## ordered W0.5Mo0.5O3 in R3m, no. 160, under an applied pressure of 8 GPa
revPBE0 results
calculated band gap: 4.12 eV

## As3 Ba2 Fe2 P1 Rh2 in C2, no. 5
DFT-r2SCAN results
atomic volume: 20.2 Å³/atom

## MgZn2PBr3 in Pm
DFT-r2SCAN results
static dielectric constant: 7.6

## KRbCrH5 in Pmmm
PBEsol+DMFT results
remark: not the ground state
calculated band gap: 1.23 eV

## Au5 Ti1 in Cmmm, no. 65, under an applied pressure of 20 GPa
DFT-HSE06 results
remark: without LO-TO splitting
maximum zone-center phonon frequency (no LO-TO splitting): 254 cm⁻¹

## Cr1 F6 Pb1 in R-3, no. 148
DFT-PBEsol results
heat of formation: -2.43 eV/atom

## Rh5 Ti1 in Cmmm, no. 65, [001] axis strained uniaxially by +1%
PET-MAD-S 1.6 (machine-learned potential) results
remark: without LO-TO splitting
maximum zone-center phonon frequency (no LO-TO splitting): 245 cm⁻¹

## anti-rutile dititanium nitride, -2% (110) biaxial strain
MACE-MPA-0 (machine-learned potential) results
energy difference ΔE with respect to the unstrained lattice: 14.49 meV/atom
mean in-plane stress (negative in compression): -9.781 GPa

## Au1 Cu4 Sn1 in F-43m, no. 216
vdW-DF-cx results
D(E) averaged from about 0.2 eV below to about 0.2 eV above EF: 0.357 states/eV per atom

## Cd1 O6 Pt1 Sn2 in Cmmm, no. 65, under an applied pressure of 6 GPa
DFT-HSE06 results
remark: doubtful
calculated band gap: 0.37 eV

## Al2 As5 B1 Ga1 In1 in Cm, no. 8, under biaxial strain of +3% in the (001) plane, other dimensions fixed
DFT-HSE06 results
average nearest-neighbor distance ⟨dNN⟩: 2.370 Å
shortest Al–neighbor distance in the first coordination shell: 2.462 Å
largest Al–ligand distance in the first coordination shell: 2.552 Å

## body-centered cubic molybdenum, [001] axis strained uniaxially by +3%
r2SCAN-L results
atomic volume: 16.0 Å³/atom
experimental value: unstrained Mo (Im-3m): volume 15.59 Å³/atom (diffraction)

## P1 Se4 Y1 in P-1, no. 2, under an applied pressure of 0.5 GPa
r2SCAN+D3(BJ) results
atomic volume: 26.3 Å³/atom

## Cd1 Hg2 S3 in Cmc2_1, no. 36
r2SCAN+D4 results
heat of formation: -0.46 eV/atom

## Pd1 Pt2 Y1 in P4/mmm, no. 123
DFT-PBEsol results
direction-averaged resistivity scaling figure of merit (ρ0λ): 11.44 10⁻¹⁶ Ω m²
ρ0λ within the basal plane: 10.78 10⁻¹⁶ Ω m²
c-axis resistivity scaling figure of merit (ρ0λ): 13.05 10⁻¹⁶ Ω m²
polycrystalline Poisson's ratio ν (Hill average): 0.311
polycrystalline longitudinal sound velocity: 4.412 km/s
speed of sound (shear waves, polycrystal): 2.310 km/s

## InGaAs2O8 in C2
mTASK results
remark: doubtful
hole effective mass (harmonic mean over directions): 4.425 mₑ

## alpha-Ti in P63/mmc, -2% uniaxial strain along [0001]
HISS results
atomic volume: 16.9 Å³/atom
experimental value: unstrained Ti (P63/mmc): volume 17.66 Å³/atom (diffraction)

## PbO (lead(II) oxide) in Pnma, no. 62, -2% (100) biaxial strain
r2SCANh results
calculated band gap: 2.58 eV
experimental value: unstrained PbO (tetragonal, P4/nmm): band gap 1.9 eV (indirect)

## Ca2AuGa3 in Cm
DFT-PBEsol results
electrical resistivity at 300 K: 29.2 μΩ cm

## Mo2 Si4 V1 Zr1 in Pmm2, no. 25
PET-MAD-S 1.6 (machine-learned potential) results
lowest q = 0 optical phonon frequency ν_opt (minus sign if imaginary): 78.98 cm⁻¹

## Ga1 Mn1 Sn1 in I4mm, no. 107, +1% (001) biaxial strain
DFT (LDA) results
D(E) averaged from about 0.4 eV below to about 0.4 eV above EF: 0.780 states/eV per atom
maximum site-projected spin moment: 2.998 Bohr magnetons

## MgCd2HgTe4 in P-42m, at 3 GPa
DFT (LDA) results
calculated min. direct gap: 0.928 eV

## Ga7 Hf1 in Fm-3m, no. 225
DFT-HSE06 results
heat of formation: -0.12 eV/atom

## C4 Mo1 Ti3 in R-3m, no. 166
DFT-PBEsol results
C33: 532.8 GPa
C44: 219.0 GPa
polycrystalline Poisson's ratio ν (Hill average): 0.213
polycrystalline longitudinal sound velocity: 9.720 km/s
speed of sound (shear waves, polycrystal): 5.867 km/s
elastic-constant Debye temperature TD: 898.4 K